Calculated properties

r²SCAN run on Y3ZrRh4 (No. 123), +1% equibiaxial strain in (001) finished: volume per atom = 19.7 A^3/atom
r²SCAN run on TaAuGa2 (No. 123) finished: volume per atom = 16.2 A^3/atom
PET-OMat-S (machine-learned potential) run on Hf3PdCoCuAl3 (P-6) finished: volume per atom = 16.4 A^3/atom
LAK run on B2 HfRu (Pm-3m), -1.5% uniaxial strain along [111] finished: volume per atom = 17.3 A^3/atom [measured: unstrained HfRu (Pm-3m): volume 16.90 Å³/atom (diffraction)]